DFT results

Ca₂Sn₃Al in Cm, No. 8 was studied in PBEsol, where its compression modulus equals 45 GPa.
Within PBEsol+SOC, Ti₄IrAg in P4/mmm, No. 123 is found to have a density of states within about 0.2 eV of the Fermi energy of 0.549 states/eV per atom.
BeNa₂I₃Br in Cm, No. 8 (at the lattice parameters of BeAg₂I₃Br) was studied in HSE06, where its calculated min. direct gap equals 4.846 eV.
Pb₂CdSnS₄ in R3̄m, No. 166 (at the lattice parameters of Pb₂CdSnSe₄) was studied in HSE06, where its calculated band gap equals 1.08 eV.
Within r²SCAN, wurtzite GaP in P6₃mc, No. 186 (under biaxial strain of -0.75% in the (112̄0) plane) is found to have an a-axis length of 3.822 Å, a c of 6.288 Å, a D_calc of 4.179 g/cm^3, an avg. NN distance r_NN of 2.345 Å, a minimum first-shell distance around P of 2.345 Å and a longest center-to-vertex distance in the P coordination polyhedron of 2.355 Å. In experiments on GaP (P63mc), a = 3.839, c = 6.34 Å (nanostructure, powder X-ray diffraction). In experiments on unstrained GaP (zinc-blende, F-43m), the density is 4.129 g/cm³ (X-ray density from lattice constant).
Within EAM (force field), Heusler TiCo2Al in Fm-3m (remark: without LO-TO splitting) is found to have an ω_max(Γ) of 269 cm-1.
Zn₂AlBiO₆ in R3, No. 146 was studied in MS-PBEl, where its average volume per atom equals 11.2 Å³/atom.
Within LDA, Ba₂SrY in Pmmm, No. 47 is found to have a formation enthalpy of 0.18 eV/atom.
Ti₂WIn in P4/mmm, No. 123 (+3% uniaxial deformation along [110]) was studied in PBEsol, where its minimum optical phonon frequency ω_min at the Γ point (imaginary modes negative) equals 114.1 cm-1.
Within r²SCAN, Cd₂SeS in P3m1, No. 156 (superlattice with a 3 + 3 repeat) (remark: doubtful: the k-mesh, or the interpolation on it, may be too coarse) is found to have an average lattice thermal conductivity at 300 K of 6.242 W/m-K, a lattice thermal conductivity κ_⊥ (normal to c) at 300 K of 6.805 W/m-K, a lattice thermal conductivity κ_L along c at 300 K of 5.115 W/m-K and a lattice thermal conductivity (κ_xx + κ_yy + κ_zz)/3 at 300 K with one isotope per element of 6.397 W/m-K.
Mg₂NiGa₃ in Pmm2, No. 25 was studied in HSE06, where its formation enthalpy equals -0.20 eV/atom.
Within PBEsol, RbK4AuSb2 in R-3m (remark: doubtful) is found to have a static k value of 14.5.